With r2SCAN, we obtain for CdSn2O2Br2 in C2/m (remark: doubtful: it includes the strain energy of another functional's geometry) a formation energy from the elements of -1.26 eV per atom.

With PBEsol, we obtain for ScHfGa6 in P4/mmm, No. 123 a formation energy from the elements of -0.49 eV per atom.

With MACE-MPA-0 (machine-learned potential), we obtain for NiPd2Pt3Sb6 in R-3, No. 148 a formation energy from the elements of -0.43 eV per atom.

With r2SCAN, we obtain for ordered Hf0.5Zr0.5O2 in P-421m, No. 113 a formation energy from the elements of -3.72 eV per atom.

With BEEF-vdW, we obtain for Mo2PtAg in Pmm2, No. 25 a formation energy from the elements of 0.16 eV per atom.

Calculations on Au2HgSiS2Se2 in C2 with PBEsol yield a formation energy from the elements of -0.21 eV per atom.

Calculations on YSc3Ga2N6 in P2/m, No. 10 with rVV10 yield a formation energy from the elements of -1.24 eV per atom.

Calculations on Ba2MgS2I2 in I4/mmm, No. 139 with SevenNet-0 (machine-learned potential) yield a formation energy from the elements of -1.87 eV per atom.

With WC, we obtain for KSrTi2O6 in P4/mmm, No. 123 a formation energy from the elements of -3.03 eV per atom.

Calculations on VOsPt2 in P4/mmm with MS0 (remark: doubtful: it includes the strain energy of another functional's geometry) yield a formation energy from the elements of -0.44 eV per atom.

With r2SCAN, we obtain for KZn2BS3Cl2 in R32 a formation energy from the elements of -1.14 eV per atom.

Calculations on Cd2C3 in C2/m, No. 12 with PBEsol yield a formation energy from the elements of 0.92 eV per atom.

With PBEsol, we obtain for Rb2SeBr4 in I4/mmm, No. 139 a formation energy from the elements of -1.21 eV per atom.

With HSE06, we obtain for dititanium nitride (Ti2N) in R-3m, No. 166 (remark: doubtful: it includes the strain energy of another functional's geometry) a formation energy from the elements of -1.35 eV per atom. Experiment gives Ti2N (P42/mnm) a formation enthalpy of -397.4 kJ/mol (handbook value quoted as experimental).

With PET-OMat-S (machine-learned potential), we obtain for TiCoPtAl in I-4m2 a formation energy from the elements of -0.78 eV per atom.

With PBEsol, we obtain for η-Ti3N2 a formation energy from the elements of -1.65 eV per atom.